{"compound": "Hf2S6Ti", "space_group": "P-3m1, #164", "method": "r2SCAN+D3(BJ)", "volume per atom [Å3/atom]": 21.3}
{"compound": "Pd4Si", "space_group": "Cmmm, #65", "method": "TM", "volume per atom [Å3/atom]": 15.0}
{"compound": "NaCa2SbO", "space_group": "P4/mmm", "method": "DFT (PBEsol)", "volume per atom [Å3/atom]": 20.7}
{"compound": "CdPbSe2", "space_group": "P4/mmm, #123", "method": "vdW-DF2", "volume per atom [Å3/atom]": 29.9}
{"compound": "Na2Se5", "space_group": "C2/m, #12", "method": "DFT (r2SCAN)", "volume per atom [Å3/atom]": 25.4}
{"compound": "VIr3", "space_group": "Pm-3m", "system": "at 9 GPa", "method": "BEEF-vdW", "volume per atom [Å3/atom]": 13.8, "experimental value": "VIr3 (Pm-3m) at ambient pressure: volume = 13.83 Å³/atom (diffraction)"}
{"compound": "Mo3Nb2Ta", "space_group": "P4/mmm, #123", "method": "AM05", "volume per atom [Å3/atom]": 16.3}
{"compound": "ZrPtSi", "space_group": "Pnma", "method": "DFT (PBEsol)", "volume per atom [Å3/atom]": 16.1, "experimental value": "volume = 16.17 Å³/atom (295 K, diffraction)"}
{"compound": "BiK2S2Se2Y", "space_group": "P2/m, #10", "method": "DFT (LDA)", "volume per atom [Å3/atom]": 26.3}
{"compound": "InP", "system": "(110) plane strained biaxially by -2%", "method": "Vashishta (force field)", "volume per atom [Å3/atom]": 24.7, "experimental value": "unstrained InP (F-43m): volume = 25.41 Å³/atom (diffraction)"}
{"compound": "AlMoNi2", "space_group": "P63/mmc, #194", "method": "SevenNet-0 (machine-learned potential)", "volume per atom [Å3/atom]": 13.3}
{"compound": "Hg4SSe3", "space_group": "Cm, #8", "method": "DFT (r2SCAN)", "volume per atom [Å3/atom]": 28.7}
{"compound": "Al4As3Ga2N3", "space_group": "Cm, #8", "system": "uniaxial strain ε = +0.8% along [100]", "method": "hybrid DFT (HSE06)", "volume per atom [Å3/atom]": 16.1}
{"compound": "GaRhS", "space_group": "Pmn21, #31", "method": "PET-OMat-S (machine-learned potential)", "volume per atom [Å3/atom]": 16.6}
{"compound": "TiTaGaC", "space_group": "P-3m1", "system": "-1.5% biaxial strain in the (0001) plane", "method": "HISS", "volume per atom [Å3/atom]": 13.4}
{"compound": "In5N4P", "space_group": "R3m, #160", "system": "under an applied pressure of 10 GPa", "method": "hybrid DFT (HSE06)", "volume per atom [Å3/atom]": 16.0}
{"compound": "cubic antiperovskite Sr3SiO", "space_group": "Pm-3m", "method": "BEEF-vdW", "volume per atom [Å3/atom]": 26.1, "experimental value": "Sr3SiO (Pnma): volume = 25.54 Å³/atom (diffraction)"}
{"compound": "Au2CdZr3", "space_group": "P4/mmm, #123", "method": "PET-OMat-S (machine-learned potential)", "volume per atom [Å3/atom]": 20.5}
{"compound": "K2NiF4-type Ba2O4Sn", "method": "DFT (PBEsol)", "volume per atom [Å3/atom]": 16.2, "experimental value": "volume = 16.17 Å³/atom (diffraction)"}
{"compound": "InO3Sb", "space_group": "R3m, #160", "system": "under an applied pressure of 3 GPa", "method": "AM05", "volume per atom [Å3/atom]": 15.2}
{"compound": "OSc3Si", "space_group": "P4/mbm, #127", "method": "DFT (LDA)", "volume per atom [Å3/atom]": 15.2}
{"compound": "Ba2STe", "space_group": "P4/mmm, #123", "method": "vdW-DF-C09", "volume per atom [Å3/atom]": 37.0}
{"compound": "orthorhombic MgGeN2", "space_group": "Pna21", "method": "DFT (PBEsol)", "volume per atom [Å3/atom]": 11.8}
{"compound": "TlMgInI2Br4", "space_group": "C2", "method": "DFT (r2SCAN)", "volume per atom [Å3/atom]": 36.3}
{"compound": "BaMgOS", "space_group": "P63mc, #186", "method": "hybrid DFT (HSE06)", "volume per atom [Å3/atom]": 22.5}
{"compound": "MgHgZn2Se4", "space_group": "P-4m2", "system": "-3% biaxial strain in the (001) plane", "method": "hybrid DFT (HSE06)", "volume per atom [Å3/atom]": 24.8}
{"compound": "SrSc2O4", "space_group": "P21/m", "method": "SevenNet-0 (machine-learned potential)", "volume per atom [Å3/atom]": 14.1}
{"compound": "RbHS", "space_group": "R3m", "method": "optPBE-vdW", "volume per atom [Å3/atom]": 26.7}
{"compound": "KAgO2", "space_group": "C2/c", "system": "+0.5% biaxial strain in the (001) plane", "method": "DFT (r2SCAN)", "volume per atom [Å3/atom]": 19.8}
{"compound": "CdF2I2Rb2", "space_group": "I4/mmm, #139", "system": "(001) plane strained biaxially by -0.5%", "method": "DFT (PBEsol)", "volume per atom [Å3/atom]": 27.8}
{"compound": "Rb3BiF6", "space_group": "R3", "method": "DFT (PBEsol)", "volume per atom [Å3/atom]": 22.1}
{"compound": "As2Ga7P5", "space_group": "R3m, #160", "method": "GFN1-xTB (tight binding)", "volume per atom [Å3/atom]": 22.9}